Computed values

diffusion Monte Carlo on cohesion (with LDA's fixed nodes) predicts that CsSeO3 (space group P21/m) has a cohesive energy E_coh from diffusion quantum Monte Carlo of 3.54 eV per atom.
DFT (r2SCAN) predicts that RbKO (space group Pnma) has a volume of 21.3 A^3/atom.
DFT (r2SCAN) predicts that ordered Mg0.5Zn0.5Pd (space group I4/mmm) has a volume of 14.7 A^3/atom.
DFT (r2SCAN) predicts that Ti4Re2Cu (space group I4mm) has a ρ_calc of 9.86 g cm⁻³, a cohesive energy E_c of 5.67 eV per atom and a total DOS at the Fermi energy of 0.86 per eV per atom.
r2SCAN+U gives CrReF7 (space group I4mm) a volume of 13.0 A^3/atom.
hybrid DFT (HSE06) predicts that MnB2O4 (space group I-4) has a calculated band gap of 5.86 eV.
DFT (r2SCAN) gives CrS (space group Fm-3m) a largest site-resolved magnetic moment of 3.46 μ_B, a magnetic polarization J of 0.00 T, an abs((N_↑ − N_↓)/(N_↑ + N_↓)) at E_F of 0.0 % and an energy by which FM order is favored over the best competing order of -71.3 meV per magnetic atom. As measured, CrS (C2/c) has an ordered moment of 3.4 μB (for Cr, 77 K).
DFT (r2SCAN) gives SrV2O6 (space group C2/c) a modulus of rigidity of 11 GPa and a Young's modulus of elasticity of 29 GPa.
PBEsol+DMFT at 600 K with a fixed double counting, paramagnetic predicts that LuMn2 (space group Cmcm) (double counting: fixed, kelvin: 600) has a band gap of the paramagnetic state from DMFT of 0.0 eV, a largest dynamically screened local magnetic moment along a single axis in the paramagnetic phase (DMFT) of 3.0 μ_B and a largest DMFT instantaneous local moment m_inst along the spin quantisation axis of 3.30 μ_B.
hybrid DFT (HSE06) gives SiONH (space group Pna21) a calculated E_g (direct) of 6.44 eV.
PBE0 gives Fe2O(PO4) (space group I41md) a calculated band gap of 1.92 eV.
DFT (r2SCAN) predicts that Cu2MnO4 (space group P21/c) has a volume of 9.6 A^3/atom.
DFT (r2SCAN) predicts that GdMg2Ag4 (space group I4/mmm) (remark: the magnetic order is undecided) has a net magnetization of 1.09 μB/atom.
r2SCAN+U gives γ-sodium ferrite a largest site-resolved magnetic moment of 3.70 μ_B, a magnetic polarization J of 0.00 T and an energy by which FM order is favored over the best competing order of -289 meV per magnetic atom. When NaFeO2 (R-3m) is measured, the saturation moment per atom is 1.25 μB (in a saturating field, pulsed-field magnetization to 25 T). When NaFeO2 (β, Pna21) is measured, the ordered moment is 4.2 μB (for Fe, 290 K).
DFT (r2SCAN) predicts that Na2GaSb (space group Fm-3m) has a net magnetization of 0.00 μB/atom.
DFT (r2SCAN) gives CeIrSn (space group P-62m) a largest site-resolved magnetic moment of 0.72 μ_B, a magnetic polarization J of 0.03 T and an abs((N_↑ − N_↓)/(N_↑ + N_↓)) at E_F of 64 %.